Computed values

* K2TlVSe4 (I-42m), at 1 GPa: PBEsol theoretical E_gap 1.1 eV
* Na₄BrF₃ (Pm3̄m): TPSSh theoretical E_gap 6.5 eV
* NbMo₄Si (Amm2): vdW-DF3-opt1 theoretical E_gap 0.0 eV
* CsCaBrCl₂ (P4/mbm): optB88-vdW theoretical E_gap 5.0 eV
* BaSrBi₂O₂Se₃ (Cm): HSE06 theoretical E_gap 1.9 eV
* VAu₄ (I4/m): HSE06 (remark: not the ground state) theoretical E_gap 0.0 eV
* Sc₂HfCu (P4/mmm), under uniaxial strain of -1% in the [001] direction: r²SCAN theoretical E_gap 0.0 eV
* KAg₂PSe₄ (I4̄2m): HSE06 theoretical E_gap 1.5 eV
* MgLaIrGe₂ (I4̄m2): HSE06 theoretical E_gap 0.0 eV
* TlCdRhBr₆ (P312): r²SCANh theoretical E_gap 2.5 eV
* chromium diantimonide (I4/mcm): r²SCAN theoretical E_gap 0.0 eV; vs experiment: CrSb2 (marcasite, Pnnm): band gap 0.07 eV
* Ge₄SSeTe₂ (R3̄m), pressurized to 1.5 GPa: PBEsol theoretical E_gap 0.0 eV
* BaSrZn₂Si₂ (P3̄m1): HSE06 theoretical E_gap 0.0 eV
* InGaN₂ (R3m), pressurized to 16 GPa: PBE0-1/3 theoretical E_gap 2.9 eV; vs experiment: In0.5Ga0.5N (alloy, wurtzite, P63mc): band gap 1.75 eV (film, 295 K, optical absorption)
* Ba₂MgAs₂ (Cmc2₁): LDA theoretical E_gap 0.8 eV
* ScZrZn₆ (P6̄m2), at the lattice parameters of YZrZn₆: r²SCAN+D3(BJ)-ATM theoretical E_gap 0.0 eV